1. C40 CrSi$_2$: evGW0@r2SCAN theoretical widest gap near the Fermi level 0.582 eV, theoretical gap between filled and empty levels 0.582 eV [expt.: band gap = 0.35 eV]
2. Zn$_2$Sc$_2$O$_5$ [R3m], lead dopant on a scandium site (5-fold site), 1 out of 8: r2SCAN+rVV10 (remark: doubtful: the run may have ended in a false, metastable or unconverged electronic or spin state) theoretical widest gap near the Fermi level 1.528 eV, theoretical gap between filled and empty levels 0.000 eV
3. SrGe2 [Pnma], Ca substituting for Sr (9-fold site), 1 in 8: evGW@r2SCAN theoretical widest gap near the Fermi level 0.921 eV, theoretical gap between filled and empty levels 0.921 eV
4. thortveitite-type Mn$_2$P$_2$O$_7$ [C2/m], bismuth dopant on a manganese site, 1 out of 8: DFT-PBEsol (remark: not the ground state; doubtful) theoretical widest gap near the Fermi level 0.650 eV
5. Cd$_4$SSe$_2$Te [Pma2]: DFT-HSE06 theoretical widest gap near the Fermi level 1.266 eV, theoretical gap between filled and empty levels 1.266 eV
6. Sn$_4$TiS$_2$Se$_8$ [P3m1]: r2SCAN0 theoretical widest gap near the Fermi level 1.640 eV, theoretical gap between filled and empty levels 1.640 eV
7. Al$_2$Ga$_3$NP$_4$ [Cm], antimony dopant on a phosphorus site (site 1 of 4), 1 out of 12: DFT (LDA) theoretical widest gap near the Fermi level 0.524 eV, theoretical gap between filled and empty levels 0.524 eV
8. SnHf$_2$GeO$_8$ [Pmmm]: TPSS theoretical widest gap near the Fermi level 2.146 eV, theoretical gap between filled and empty levels 2.146 eV
9. ordered Mg$_{0.25}$Cd$_{0.75}$O [Cmmm], neutral magnesium monovacancy, supercell of 32 atoms: DFT-HSE06 (remark: doubtful) theoretical widest gap near the Fermi level 1.391 eV, net spin moment of the cell 2 μB
10. TeO2 [Ima2], S substituting for O (site 2 of 3), 1 in 32: MS1 theoretical widest gap near the Fermi level 2.540 eV, theoretical gap between filled and empty levels 2.540 eV [expt.: undoped TeO2 (P43212): band gap = 3.69 eV (powder, 295 K, diffuse reflectance)]
11. AuRbCsP [Amm2], neutral gold monovacancy, supercell of 32 atoms: DFT-PBEsol (remark: doubtful: the moment doesn't fit the electron count, so bands are partly filled on this k-mesh) theoretical widest gap near the Fermi level 0.708 eV, theoretical gap between filled and empty levels 0.000 eV
12. RuBa$_2$N$_2$ [I4/mmm], lanthanum dopant on a barium site, 1 out of 10: DFT-HSE06 theoretical widest gap near the Fermi level 0.214 eV, theoretical gap between filled and empty levels 0.000 eV
13. CaPb7Se8 [P4/mmm], far pair: ωB97X theoretical widest gap near the Fermi level 4.489 eV, theoretical gap between filled and empty levels 4.489 eV
14. ZrGe2N4 [Cc]: r2SCAN0 theoretical widest gap near the Fermi level 3.812 eV, theoretical gap between filled and empty levels 3.812 eV
15. InGaB2As4 [P1], neutral Ga-on-As antisite (next to 3 B), 32-atom cell: DFT-HSE06 theoretical widest gap near the Fermi level 0.634 eV, theoretical gap between filled and empty levels 0.000 eV
16. Zn$_6$HgTe$_7$ [P1], neutral tellurium monovacancy (site 2 of 7), supercell of 28 atoms: DFT-HSE06 theoretical widest gap near the Fermi level 1.772 eV, theoretical gap between filled and empty levels 1.772 eV
17. K3MoO3F3 [R3], Cl substituting for O, 1 in 12: DD-RSH-CAM (remark: doubtful) theoretical widest gap near the Fermi level 6.178 eV
18. Cu2CdGeTe4 [I-42m], Mo substituting for Cd, 1 in 5: r2SCAN50 (remark: doubtful) theoretical widest gap near the Fermi level 1.996 eV, theoretical gap between filled and empty levels 1.996 eV, net spin moment of the cell 2 μB
19. Zn$_3$CdSTe$_3$ [Pmm2], antimony dopant on a tellurium site (next to 2 Cd and 2 Zn), 1 out of 12: DFT-HSE06 (remark: doubtful) theoretical widest gap near the Fermi level 0.409 eV, net spin moment of the cell 1 μB
20. PdKCsH$_2$ [I4mm]: DFT-HSE06 theoretical widest gap near the Fermi level 1.702 eV, theoretical gap between filled and empty levels 1.702 eV
21. ZrAgKF$_6$ [P312]: DD-RSH-CAM theoretical widest gap near the Fermi level 9.948 eV, theoretical gap between filled and empty levels 9.948 eV
22. Ba$_6$S$_5$Te [C2/m], antimony dopant on a tellurium site, 1 out of 4: SOGGA11-X (remark: doubtful) theoretical widest gap near the Fermi level 2.581 eV
23. CrCaF$_6$ [R-3], neutral calcium monovacancy, supercell of 32 atoms: LC-ωPBE (remark: doubtful) theoretical widest gap near the Fermi level 3.455 eV
24. ε-InSe [P-6m2], nickel dopant on an indium site (site 2 of 2), 1 out of 16: HSE06+D3(BJ) (remark: doubtful) theoretical widest gap near the Fermi level 0.226 eV [expt.: undoped InSe (P-6m2): band gap = 1.31 eV (4 K, near-band-edge photoluminescence peak)]